Simulation summary

- alpha-BiBr (space group C2/m): r2SCAN+rVV10 cell volume per atom 34.6 A^3/atom [expt.: volume = 33.90 Å³/atom (diffraction)]
- Ba2ZnSi2O7 (space group C2/c): r²SCAN cell volume per atom 14.9 A^3/atom [expt.: volume = 14.81 Å³/atom (293 K, diffraction)]
- lanthanum oxytelluride (space group I4/mmm): HSE06+D3 cell volume per atom 21.2 A^3/atom [expt.: volume = 22.26 Å³/atom (diffraction)]
- MgMnGeO4 (space group Pnma): HSE06 cell volume per atom 11.6 A^3/atom
- Sc5Ge2Sb2 (space group Cmce): r²SCAN cell volume per atom 22.0 A^3/atom
- RbAs (space group P2_12_12_1): r²SCAN cell volume per atom 35.0 A^3/atom [expt.: volume = 34.27 Å³/atom (diffraction)]
- HoZrSb (space group I4/mmm): r2SCAN+rVV10 cell volume per atom 24.7 A^3/atom
- NdGaTe2 (space group P2_1/m): r2SCAN+rVV10 cell volume per atom 28.2 A^3/atom